Computed values

Compound	Space group	Case	experiment	Functional	Remark	Result
GaIn$_3$PdPt	Cmme	(1+1) SL	-	DFT (PBEsol)	-	E$_{form}$ -0.43 eV atom⁻¹
AgCuPd$_3$Sb	Pmmm	(1+1) SL	-	r2SCAN meta-GGA	-	DOS near E$_F$ (about ±0.4 eV) 0.379 states/eV per atom
SrLiSbTe3	P21/m	-	-	PET-OMAD-S (machine-learned potential)	-	Hill shear modulus 15.50 GPa; Hill-averaged Young's modulus 39.86 GPa; largest normal-mode wavenumber at the simulation cell's Brillouin-zone center 339.6 1/cm; Poisson's ratio (Voigt–Reuss–Hill average) 0.286; polycrystalline longitudinal elastic wave velocity v$_l$ 3.110 km/s; speed of sound (shear waves, polycrystal) 1.704 km/s
CuTi$_2$Zn$_3$	R$\bar{3}$m	-	-	DFT (PBEsol)	-	DOS near E$_F$ (about ±0.4 eV) 0.718 states/eV per atom; spin polarization around the Fermi energy -3.66 %; maximum atom-resolved spin moment 0.980 μB
CdCrHf$_2$	P4/mmm	-	-	MACE-MPA-0 (machine-learned potential)	-	Hill shear modulus 39.49 GPa; Hill-averaged Young's modulus 103.0 GPa; elastic stiffness c11 168.8 GPa; elastic stiffness c12 45.77 GPa; elastic stiffness c13 74.23 GPa; elastic stiffness c33 88.52 GPa
CGaZr$_2$	R3m	-	-	SG4	-	DOS near E$_F$ (about ±0.4 eV) 0.464 states/eV per atom
CeCuSi	P6$_3$/mmc	-	a = 4.219, c = 7.955 Å (diffraction)	DFT (PBEsol)	-	a 4.087 angstrom; lattice parameter c 7.906 angstrom; ρ 6.730 g cm⁻³; nearest-neighbor distance averaged over all atoms 2.599 angstrom; mean bond length at the Ce site for 12-fold coordination 3.078 angstrom
AgFeY$_2$	P4/mmm	-	-	PBEsol+DMFT	-	maximum long-time d-shell magnetic moment in the paramagnetic phase 0.556 μB; max. instantaneous d moment 1.816 μB; quasi-particle mass in units of the bare band mass 1.431
GeS2	P42/nmc	-	GeS2 (P21/c): formation enthalpy = -125 kJ/mol (at 298 K, by fluorine bomb calorimetry)	r2SCAN meta-GGA	doubtful: it includes the strain energy of another functional's geometry	E$_{form}$ -0.37 eV atom⁻¹
As$_2$BiIn	R3m	-	-	mTASK	-	DOS near E$_F$ (about ±0.4 eV) 0.373 states/eV per atom
magnesium metastannate (MgSnO$_3$)	Cmcm	-	-	evGW0@r2SCAN	-	50th-percentile optical transition energy 11.72 eV
Au$_3$CuIn	P3m1	-	-	HSE12s	-	computed bandgap energy 0.00 eV